With PBEsol, we obtain for Ga3VO7 (space group R3m) (biaxially strained by +2% in the (11-20) plane, cell otherwise fixed) (remark: without LO-TO splitting) a highest zone-center phonon frequency of 972 cm-1. With PBEsol, we obtain for YPdZnSi2 (space group I-4m2) a phonon-limited resistivity at 300 K of 12.0 μΩ cm. Calculations on Sc2CuPd (space group Fm-3m) with HSE06 yield a computed band gap of 0.00 eV. Calculations on BaPt3Cu2 (space group P6/mmm) with LDA yield a lowest optical phonon at the zone centre (negative if imaginary) of 68.86 cm⁻¹. With SCAN+rVV10, we obtain for KTlO2 (space group R-3m) a computed smallest direct gap of 1.347 eV. With LDA, we obtain for Sr2HfSnO6 (space group C2/m) a formation energy of -3.26 eV/atom. Calculations on Mg2Si (space group Fm-3m) ((110)-plane biaxial strain: +1.5%) with r2SCAN (remark: without LO-TO splitting) yield a highest zone-center phonon frequency of 283 cm-1. Measurements on unstrained Mg2Si (Fm-3m) find a highest zone-centre phonon of 267 cm⁻¹ (at 300 K). With rVV10, we obtain for Bi2S3 (space group C2/c) a density of 5.986 g/cm³, a mean distance to the nearest neighbour of 2.823 Å, a lattice constant a of 12.54 Å, a lattice constant b of 7.181 Å, a lattice constant c of 7.579 Å and a β of the conventional cell of 123.3 °. Experimentally, Bi2S3 (orthorhombic, Pnma) has a density of 6.81 g/cm³. Calculations on Ca2Cu4SeS3 (space group Cm) with r2SCAN+rVV10 yield a formation energy of -1.11 eV/atom. Calculations on Lu2RuNi3 (space group R-3m) ((10-10)-plane biaxial strain: -2.4%) with PBEsol yield a volume of 14.4 Å³/atom. With HSE06, we obtain for Ag2La2ON3 (space group Pm) a lowest optical phonon at the zone centre (negative if imaginary) of 43.52 cm⁻¹. Calculations on KGaSnSeS3 (space group P1) with PBEsol yield a lowest optical phonon at the zone centre (negative if imaginary) of 57.03 cm⁻¹, a mean electronic relative permittivity of 5.205 and a long-wavelength refractive index (mean over directions) of 2.281. Calculations on 2H-WS2 (space group P63/mmc) (-1.5% uniaxial strain along [1-100]) with PET-OMAD-S+D3(BJ) (machine-learned potential) yield a mean lattice thermal conductivity at 300 K of 130.6 W/(m K), a lattice thermal conductivity across the c axis at 300 K of 192.3 W/(m K), a lattice thermal conductivity along the c axis at 300 K of 7.241 W/(m K) and a mean lattice thermal conductivity at 300 K with a single isotope of each element of 173.0 W/(m K). Experiment gives unstrained WS2 (P63/mmc) a thermal conductivity of 53 W/(m K) (bilayer), a thermal conductivity of 124 W/(m K) (in the basal plane, 295 K) and a thermal conductivity of 2.9 W/(m K) (along c, 295 K, frequency-domain thermoreflectance). Calculations on RbAsCl3F (space group P1) (-4.5% biaxial strain in the (001) plane) with PBEsol (remark: without LO-TO splitting) yield a highest zone-center phonon frequency of 597 cm-1. Calculations on TiAg2 (space group P6/mmm) with BEEF-vdW yield an elastic Debye temperature of 254.0 K. Calculations on Co3CuAl2 (space group P4mm) with LDA yield a net magnetic moment of 0.38 μB/atom. Calculations on K2NiF4-type Ba2SnO4 (+1% uniaxial deformation along [001], cell otherwise fixed) with optB88-vdW yield a computed band gap of 2.82 eV. With rev-vdW-DF2, we obtain for 4H-SnS2 ((0001)-plane biaxial strain: +1.5%) a volume of 23.4 Å³/atom. Calculations on GaAlNP (space group Pmc21) with HSEsol yield a computed band gap of 1.01 eV. Calculations on Al7P4As3 (space group R3m) with LDA yield a mean electron effective mass of 0.32 m_e. Calculations on Hg3STe2 (space group C2) with r2SCAN yield a lattice constant a of 7.854 Å, a lattice constant b of 4.673 Å, a lattice constant c of 10.09 Å, a density of 7.976 g/cm³, a mean distance to the nearest neighbour of 2.538 Å and a β of the conventional cell of 92.18 °. Calculations on CuAuIn2 (space group P4/mmm) (at 10 GPa) with MACE-MPA-0 (machine-learned potential) yield a volume of 17.6 Å³/atom. With optPBE-vdW, we obtain for RuAlCl6 (space group R-3m) (+2% uniaxial strain along [0001]) (remark: not the ground state) a computed band gap of 0.00 eV. Calculations on Fe3Pt2Ni (space group P4/mmm) with r2SCAN yield a density of states within about 0.4 eV of the Fermi level of 0.668 states/eV per atom, a spin polarisation near the Fermi level of -58.65 %, a highest zone-centre vibration of the computed cell of 270.1 cm⁻¹ and a largest spin moment on one atom of 3.242 μB. Calculations on Cu2In2Se3S (space group C2) (at 4 GPa) with r2SCAN yield a volume of 22.4 Å³/atom. Calculations on V2FeW (space group P4/mmm) with SCAN yield a density of states within about 0.4 eV of the Fermi level of 0.700 states/eV per atom. Calculations on ScCo2NiC (space group P4/mmm) with MS-PBEl yield a volume of 11.1 Å³/atom. With RPA@r2SCAN, we obtain for NbWV2Ge2 (space group P4mm) a formation energy of -0.25 eV/atom. With r2SCAN, we obtain for CsRbPb2I6 (space group Pmn2_1) a mean electron effective mass of 0.55 m_e. With HSE06, we obtain for InAl4N2As3 (space group I-4m2) (remark: without LO-TO splitting) a highest zone-center phonon frequency of 555 cm-1. With PBEsol, we obtain for TiCrN (space group P4/nmm) a volume of 10.1 Å³/atom. Calculations on MgSiO3 (space group C2/m) (+0.8% biaxial strain in the (001) plane) with optB88-vdW yield a volume of 10.4 Å³/atom. In experiments on unstrained MgSiO3 (Pbca), the volume is 10.40 Å³/atom (diffraction).